Li5CuO4 [C2/m]
functional: GGA-PBEsol
elastic Debye temperature: 624.7 K

cubic perovskite CsYbCl3 [Pm-3m], +1.6% uniaxial strain along [110]
functional: GGA-PBEsol
remark: doubtful
volume: 29.8 Å³/atom

CaThIBr5 [P1]
functional: rev-vdW-DF2
remark: doubtful
hole mass (harmonic mean over directions): 3.108 m_e

AuInTeSe [P1]
functional: r2SCAN+D4
remark: doubtful
mean electronic relative permittivity: 8.856
long-wavelength refractive index (mean over directions): 2.976

CsNa₅Bi₂ [P3m1, trigonal]
functional: GGA-PBEsol
formation energy: -0.37 eV/atom

zinc tin arsenide [R3m, rhombohedral]
functional: CHGNet 0.3.0 (machine-learned potential)
volume: 26.6 Å³/atom
measured: ZnSnAs2 (I-42d): volume = 25.04 Å³/atom (diffraction)

ScNiAl2 [Cmcm]
functional: r2SCAN+rVV10
volume: 15.7 Å³/atom

MnCoNiAl [F-43m]
functional: GGA-PBEsol
magnetic moment: 1.20 μB/atom
measured: MnCoNiAl (alloy, Pm-3m): saturation moment per atom = 1.175 μB (5 K, magnetisation isotherm to 50 kOe)

HgMg₄S₂Te₃ [R3m, rhombohedral]
functional: optB86b-vdW
remark: doubtful: it includes the strain energy of another functional's geometry
formation energy: -0.92 eV/atom

Ta₄Mo₃Pt [Pmmm, orthorhombic]
functional: LDA
density of states within about 0.4 eV of the Fermi level: 0.659 states/eV per atom

Cu₄SnSiS₆ [Cm, monoclinic], -1.2% biaxial strain in the (001) plane
functional: LDA
energy relative to the unstrained cell: 2.731 meV/atom
mean in-plane stress, positive in tension: -2.082 GPa

hexagonal zinc selenide, -4.5% biaxial strain in the (10-10) plane, other dimensions held
functional: r2SCAN+D4
static dielectric constant: 8.3
measured: unstrained ZnSe (cubic, F-43m): static permittivity = 9.1 (300 K)

RbKCaH4 [I4mm]
functional: HSE
lowest optical phonon at the zone centre (negative if imaginary): 62.82 cm⁻¹

Ga2B4As3Bi3 [P3m1]
functional: TASK
computed band gap: 0.00 eV

ScTaN₂O [Fmm2, orthorhombic]
functional: GGA-PBEsol
computed band gap: 1.10 eV

Ca₂MnO₃ [Immm, orthorhombic]
functional: r²SCAN
density of states within about 0.2 eV of the Fermi level: 0.112 states/eV per atom
spin polarisation near the Fermi level: 8.09 %
largest spin moment on one atom: 3.101 μB

TaNbMoRh [P4mm, tetragonal]
functional: HSEsol
density of states within about 0.2 eV of the Fermi level: 0.572 states/eV per atom
mean Fermi velocity: 4.994 10⁵ m/s

CdHg₅S₂Se₄ [P1, triclinic]
functional: r2SCAN+rVV10
remark: doubtful: it includes the strain energy of another functional's geometry
energy of mixing from Cd3SSe2 and Hg3SSe2 in the Cc structure: 0.265 meV/atom

Al₂AsSb [Pmn2₁, orthorhombic]
functional: r²SCAN
remark: without LO-TO splitting
highest zone-center phonon: 357 cm-1

gold difluoride [Cmce, orthorhombic]
functional: vdW-DF2
remark: without LO-TO splitting
highest zone-center phonon: 429 cm-1

KLiTe [P63/mmc]
functional: GGA-PBEsol
elastic Debye temperature: 222.1 K

CuAlGaS₃Br [Cm, monoclinic]
functional: SCAN+rVV10
remark: doubtful: it includes the strain energy of another functional's geometry
energy of mixing from CuGa2S3Br and CuAl2S3Br in the Cm structure: -3.398 meV/atom

Ag2CdGeSe2S2 [P1]
functional: rev-vdW-DF2
electron effective mass: 0.08 m_e

Sc₄Sb₃S [Cmmm, orthorhombic], on the lattice of Sc4As3S
functional: GGA-PBEsol
density of states within about 0.2 eV of the Fermi level: 0.328 states/eV per atom